Calculated properties

[PET-OMAD-S (machine-learned potential)] monoclinic MgScAlHfN4 (space group No. 10): Hill shear modulus = 148.8 GPa, Hill-averaged Young's modulus = 363.0 GPa, maximum zone-centre vibrational frequency of the computational cell = 677.2 cm⁻¹, alloy formation enthalpy from the P2/m parent compounds MgSc2HfN4 and MgAl2HfN4 = 61.66 meV per atom, ν (Hill average) = 0.220, longitudinal sound speed in the polycrystalline material = 7.892 km s⁻¹
[DFT-PBEsol] monoclinic MgCu2SiO3Se (space group No. 8): Hill shear modulus = 19.68 GPa, Hill-averaged Young's modulus = 53.42 GPa, ν (Hill average) = 0.357, longitudinal sound speed in the polycrystalline material = 4.422 km s⁻¹, transverse elastic wave velocity in the polycrystal = 2.083 km s⁻¹
[PET-OMat-S (machine-learned potential)] tetragonal Cu2Si (space group No. 129): Hill shear modulus = 32.47 GPa, Hill-averaged Young's modulus = 89.59 GPa, elastic stiffness coefficient c11 = 166.5 GPa, elastic stiffness coefficient c12 = 106.2 GPa, elastic stiffness coefficient c13 = 79.00 GPa, elastic stiffness coefficient c33 = 266.2 GPa
[DFT-PBEsol] rhombohedral ordered Mg1.5Zn0.5SnO4 (space group No. 166): Hill shear modulus = 61.44 GPa, Hill-averaged Young's modulus = 162.7 GPa, elastic stiffness coefficient c11 = 256.9 GPa, elastic stiffness coefficient c12 = 111.5 GPa, elastic stiffness coefficient c13 = 94.14 GPa
[PET-MAD-S 1.6 (machine-learned potential)] monoclinic Ag2PbSiS2Se2 (space group No. 5): Hill shear modulus = 12.63 GPa, Hill-averaged Young's modulus = 33.99 GPa, ν (Hill average) = 0.346, longitudinal sound speed in the polycrystalline material = 3.028 km s⁻¹, transverse elastic wave velocity in the polycrystal = 1.469 km s⁻¹, θ_D^el = 170.7 K
[PET-OMat-S (machine-learned potential)] Ca2La4Pb2ON (space group I4/mmm): Hill shear modulus = 34.98 GPa, Hill-averaged Young's modulus = 87.64 GPa, elastic stiffness coefficient c11 = 93.41 GPa, elastic stiffness coefficient c12 = 50.84 GPa, elastic stiffness coefficient c13 = 37.35 GPa, elastic stiffness coefficient c33 = 94.72 GPa
[PET-MAD-S 1.6 (machine-learned potential)] KGaTe2 (space group I4/mcm): Hill shear modulus = 14.01 GPa, Hill-averaged Young's modulus = 34.37 GPa, elastic stiffness coefficient c11 = 35.47 GPa, elastic stiffness coefficient c12 = 13.80 GPa, elastic stiffness coefficient c13 = 7.75 GPa, elastic stiffness coefficient c33 = 61.72 GPa
[SG4] monoclinic Ba3SrCa2F6 (space group No. 12): Hill shear modulus = 17.09 GPa, Hill-averaged Young's modulus = 44.65 GPa, maximum zone-centre vibrational frequency of the computational cell = 296.0 cm⁻¹, ν (Hill average) = 0.306, longitudinal sound speed in the polycrystalline material = 4.104 km s⁻¹, transverse elastic wave velocity in the polycrystal = 2.169 km s⁻¹
[PET-OMat-S (machine-learned potential)] tetragonal Zr8Co2CuNi (space group No. 89): Hill shear modulus = 17.65 GPa, Hill-averaged Young's modulus = 50.10 GPa, elastic stiffness coefficient c11 = 134.5 GPa, elastic stiffness coefficient c12 = 120.0 GPa, elastic stiffness coefficient c13 = 75.60 GPa, elastic stiffness coefficient c33 = 133.9 GPa
[EAM (force field)] Ta2NiPdAl2 (space group C2/m) (remark: doubtful: it relaxed to a cell whose proportions differ from the given one's by over 8%): Hill shear modulus = 39.63 GPa, Hill-averaged Young's modulus = 108.7 GPa, ν (Hill average) = 0.372, longitudinal sound speed in the polycrystalline material = 4.386 km s⁻¹, transverse elastic wave velocity in the polycrystal = 1.982 km s⁻¹, θ_D^el = 264.4 K
[DFT (r2SCAN)] t-HfO2, at 5 GPa: Hill shear modulus = 89.09 GPa, Hill-averaged Young's modulus = 236.8 GPa, elastic stiffness coefficient c11 = 441.2 GPa, elastic stiffness coefficient c12 = 270.7 GPa, elastic stiffness coefficient c13 = 84.18 GPa; vs measured: HfO2 (P21/c) at ambient pressure: shear modulus 109.2 GPa (powder, sonic resonance at room temperature); HfO2 (phase not stated) at ambient pressure: Young's modulus 220 GPa
[MACE-MPA-0+D3(BJ) (machine-learned potential)] Bi2Se2IBr (space group Pm): Hill shear modulus = 10.01 GPa, Hill-averaged Young's modulus = 26.32 GPa, ν (Hill average) = 0.315
[DFT-PBEsol] rhombohedral Mg3AlGaO6 (space group No. 160): Hill shear modulus = 48.80 GPa, Hill-averaged Young's modulus = 132.5 GPa, elastic stiffness coefficient c11 = 226.8 GPa, elastic stiffness coefficient c12 = 154.9 GPa, elastic stiffness coefficient c13 = 94.93 GPa
[PET-OMAD-S (machine-learned potential)] cubic Y4CuIr3 (space group No. 229): Hill shear modulus = 35.55 GPa, Hill-averaged Young's modulus = 96.89 GPa, maximum zone-centre vibrational frequency of the computational cell = 199.5 cm⁻¹, alloy formation enthalpy from the Pm-3m parent compounds YIr and YCu = -26.41 meV per atom, ν (Hill average) = 0.363, longitudinal sound speed in the polycrystalline material = 3.946 km s⁻¹
[DFT-PBEsol] tetragonal ordered Rb0.5Na0.5LiSe (space group No. 99): Hill shear modulus = 11.97 GPa, Hill-averaged Young's modulus = 30.26 GPa, elastic stiffness coefficient c11 = 53.47 GPa, elastic stiffness coefficient c12 = 4.37 GPa, elastic stiffness coefficient c13 = 14.45 GPa
[GFN1-xTB (tight binding)] tetragonal ordered Ga0.2Al0.8As (space group No. 82): Hill shear modulus = 28.27 GPa, Hill-averaged Young's modulus = 73.99 GPa, ν (Hill average) = 0.309, empirically estimated Vickers hardness = 4.268 GPa, longitudinal sound speed in the polycrystalline material = 4.967 km s⁻¹, transverse elastic wave velocity in the polycrystal = 2.612 km s⁻¹
[DFT-PBEsol] orthorhombic In3AlSbN3 (space group No. 25): Hill shear modulus = 36.61 GPa, Hill-averaged Young's modulus = 97.98 GPa, ν (Hill average) = 0.338, longitudinal sound speed in the polycrystalline material = 4.895 km s⁻¹, transverse elastic wave velocity in the polycrystal = 2.422 km s⁻¹, θ_D^el = 310.0 K
[DFT-PBEsol] monoclinic Na2BiSbSe4 (space group No. 10): Hill shear modulus = 22.57 GPa, Hill-averaged Young's modulus = 56.63 GPa, ν (Hill average) = 0.254, longitudinal sound speed in the polycrystalline material = 3.511 km s⁻¹, transverse elastic wave velocity in the polycrystal = 2.015 km s⁻¹
[MACE-MPA-0+D3(BJ) (machine-learned potential)] trigonal Mg2Al2S3Te2 (space group No. 164): Hill shear modulus = 18.99 GPa, Hill-averaged Young's modulus = 49.16 GPa, elastic stiffness coefficient c11 = 87.56 GPa, elastic stiffness coefficient c12 = 34.36 GPa, elastic stiffness coefficient c13 = 15.03 GPa, elastic stiffness coefficient c33 = 63.97 GPa
[PET-OMat-S (machine-learned potential)] tetragonal Nb3NiMo4 (space group No. 123): Hill shear modulus = 62.71 GPa, Hill-averaged Young's modulus = 171.2 GPa, elastic stiffness coefficient c11 = 315.9 GPa, elastic stiffness coefficient c12 = 168.3 GPa, elastic stiffness coefficient c13 = 148.7 GPa, elastic stiffness coefficient c33 = 337.2 GPa
[MACE-MPA-0 (machine-learned potential)] orthorhombic CoCuAl2 (space group No. 44) (remark: doubtful: it relaxed to a cell whose proportions differ from the given one's by over 8%): Hill shear modulus = 45.58 GPa, Hill-averaged Young's modulus = 124.4 GPa, ν (Hill average) = 0.365, longitudinal sound speed in the polycrystalline material = 6.021 km s⁻¹, transverse elastic wave velocity in the polycrystal = 2.776 km s⁻¹, θ_D^el = 402.4 K
[PET-MAD-S 1.6+D3(BJ) (machine-learned potential)] tetragonal ZnAt2 (space group No. 137): Hill shear modulus = 7.64 GPa, Hill-averaged Young's modulus = 20.40 GPa, elastic stiffness coefficient c11 = 39.69 GPa, elastic stiffness coefficient c12 = 8.94 GPa, elastic stiffness coefficient c13 = 16.33 GPa, elastic stiffness coefficient c33 = 25.27 GPa
[MACE-MPA-0 (machine-learned potential)] tetragonal CaOsPtSi2 (space group No. 119): Hill shear modulus = 60.86 GPa, Hill-averaged Young's modulus = 159.1 GPa, elastic stiffness coefficient c11 = 233.2 GPa, elastic stiffness coefficient c12 = 95.78 GPa, elastic stiffness coefficient c13 = 95.60 GPa, elastic stiffness coefficient c33 = 198.7 GPa
[SevenNet-l3i5 (machine-learned potential)] rhombohedral BaLiCu2 (space group No. 160): Hill shear modulus = 13.86 GPa, Hill-averaged Young's modulus = 36.07 GPa, elastic stiffness coefficient c11 = 62.04 GPa, elastic stiffness coefficient c12 = 22.76 GPa, elastic stiffness coefficient c13 = 13.56 GPa, elastic stiffness coefficient c33 = 50.91 GPa